## SrCrAsO6 [P312]
hybrid DFT (HSE06) results
computed bandgap: 2.18 eV

## BaRhPt2Ga4 [R-3m]
DFT (r2SCAN) results
computed bandgap: 0.00 eV

## triclinic SbCl₂F₅ [P1̄]
hybrid DFT (HSE06) results
computed bandgap: 2.96 eV

## Y3BSe2 [Fddd]
hybrid DFT (HSE06) results
computed bandgap: 0.00 eV

## cubic NaIn₂AlF₆ [Fm3̄m]
DFT (r2SCAN) results
computed bandgap: 3.55 eV

## trigonal Cs₂SnSb₂S₆ [P3̄]
r2SCAN+rVV10 results
computed bandgap: 1.49 eV

## rhombohedral AgBiS₂ [R3̄m]
hybrid DFT (HSE06) results
computed bandgap: 1.11 eV
measured: AgBiS2 (alloy, Fm-3m): band gap = 0.98 eV (295 K, UV-Vis-NIR absorption)

## rhombohedral NaBa₃OsO₆ [R3̄c]
hybrid DFT (HSE06) results
computed bandgap: 2.77 eV

## half-Heusler GdPtSb
hybrid DFT (HSE06) results
computed bandgap: 0.78 eV

## monoclinic Tl₂NpPuS₄ [P2/m]
hybrid DFT (HSE06) results
computed bandgap: 1.79 eV

## NaAlB14 [Imma]
hybrid DFT (HSE06) results
computed bandgap: 2.28 eV

## monoclinic Y₈PtAu₂ [C2/m]
DFT (r2SCAN) results
computed bandgap: 0.00 eV

## orthorhombic Al₂GeO₅ [Pnnm]
GW (G₀W₀@r2SCAN) results
computed bandgap: 7.14 eV

## monoclinic RbAg₂PSeS₃ [Cm]
hybrid DFT (HSE06) results
computed bandgap: 2.04 eV

## monoclinic Li₂ScBr₅ [Cm]
hybrid DFT (HSE06) results
computed bandgap: 4.62 eV

## tetragonal CsK₂Mg₂F₇ [I4/mmm]
hybrid DFT (HSE06) results
computed bandgap: 8.66 eV